According to optB88-vdW, RuCoNi2 (F-43m) has a calculated band gap of 0.00 eV.
At the PBE level, tetragonal PbSi (I-4m2, #119) shows a formation energy of 0.56 eV per atom.
At the PBEsol level, monoclinic InGa3Al2N6 (Cm, #8) (+2% (001) biaxial strain, out-of-plane dimension fixed) (remark: doubtful) shows a hole mass (harmonic mean over directions) of 0.556 m_e.
At the PBE level, 4H-Ge (P63/mmc) (at 3 GPa) shows a change in volume of -4.344 %.
At the vdW-DF-C09 level, Sr2TiSnO6 (P4/mmm) (at 2 GPa) shows a volume of 12.6 Å³ per atom.
According to r2SCAN, half-Heusler LuNiBi (F-43m) has a shear modulus (Hill average) of 58.75 GPa, a Young's modulus (Hill average) of 145.8 GPa, an elastic constant C11 of 186.1 GPa, an elastic constant C12 of 47.67 GPa and an elastic constant C44 of 52.63 GPa.
According to r2SCAN, orthorhombic Ta3VO10 (Amm2, #38) (+0.8% isotropic strain within the (001) plane) has a lattice constant a of 7.054 Å, a lattice constant b of 7.083 Å, a lattice constant c of 9.202 Å, a density of 5.445 g/cm³, a mean distance to the nearest neighbour of 1.815 Å and a shortest distance from Ta to its first shell of neighbours of 1.848 Å.
According to PBEsol, tausonite (STO) (under an applied pressure of 6 GPa) has an electron effective mass of 0.52 electron masses. Experiment gives SrTiO3 (Pm-3m) an electron mass of 1.5 mₑ (a cyclotron mass, at a low temperature, by quantum oscillations, on electron-doped single crystals).
According to MACE-MPA-0 (machine-learned potential), monoclinic In2GeSiO7 (Cm, #8) (+2.4% isotropic strain within the (001) plane) has an energy relative to the unstrained cell of 7.509 meV/atom and a mean in-plane stress, positive in tension of 3.854 GPa.
According to SevenNet-0 (machine-learned potential), ReMoO6 (P4mm) (remark: without LO-TO splitting) has a highest zone-center phonon of 935 cm⁻¹.
At the PBE level, trigonal ordered CdSe0.5Te0.5 (P3m1, #156) (-1.5% isotropic strain within the (0001) plane) (remark: without LO-TO splitting) shows a highest zone-center phonon of 166 cm⁻¹.
At the r2SCAN level, Ru2FeSi (Fm-3m) shows a volume of 12.7 Å³ per atom.
At the WC level, monoclinic ZrSi3O8 (C2, #5) (remark: doubtful: it includes the strain energy of another functional's geometry) shows a formation energy of -2.87 eV per atom.
According to PBEsol, trigonal ZrSiC2 (P3m1, #156) (-2% isotropic strain within the (0001) plane) has a lowest optical phonon at the zone centre (negative if imaginary) of -42.91 cm⁻¹.
According to PBE, cubic YRuBi (F-43m, #216) has a formation energy of -0.28 eV per atom.
At the LDA level, kesterite Ag2ZnSiSe4 shows a calculated smallest direct gap of 0.750 eV.
According to PBE, rhombohedral MnCoTi2O6 (R3, #146) (remark: not the ground state; doubtful: it includes the strain energy of another functional's geometry) has a formation energy of -2.39 eV per atom.
At the HSE06 level, cubic AgI (silver iodide) (F-43m, #216) (-1.5% isotropic strain within the (001) plane) shows a calculated band gap of 2.49 eV. As measured, unstrained AgI (zincblende, F-43m) has a band gap of 2.8 eV.
At the LDA level, trigonal BaMg2P2 (P-3m1, #164) (+1.5% isotropic strain within the (0001) plane) shows a hole mass (harmonic mean over directions) of 0.343 m_e.
According to PET-OMat-S (machine-learned potential), Ni4InGaAl2 (Pmmm) (remark: without LO-TO splitting) has a highest zone-center phonon of 339 cm⁻¹.
According to PBEsol, rhombohedral FeVO3 (R3c, #161) (-3% isotropic strain within the (0001) plane) (remark: doubtful) has a density of states within about 0.2 eV of the Fermi level of 0.728 states/eV per atom, a spin polarisation near the Fermi level of -28.24 %, a largest spin moment on one atom of 2.311 μB, an energy relative to the unstrained cell of 11.97 meV/atom and a mean in-plane stress, positive in tension of 3.573 GPa.
At the LDA level, hexagonal CdF2 (cadmium fluoride) (P6_222, #180) shows a mean electronic relative permittivity of 1.792, a long-wavelength refractive index (mean over directions) of 1.339 and a birefringence (extraordinary less ordinary index) of 0.009. Experiment gives CdF2 (C1 (fluorite), Fm-3m) a refractive index of 1.56 (at 589 nm). Experiment gives CdF2 (fluorite, Fm-3m) an electronic permittivity of 2.4 (80 K).
At the MACE-MPA-0+D3(BJ) (machine-learned potential) level, monoclinic ordered YTa0.5Nb0.5O4 (P2, #3) (under an applied pressure of 12 GPa) shows a volume of 11.6 Å³ per atom.
At the r2SCAN level, monoclinic ordered Mg0.125Cd0.5Zn0.375O (Pm, #6) (uniaxial strain ∥ [001]: +1.2%) shows an electron effective mass of 0.15 electron masses.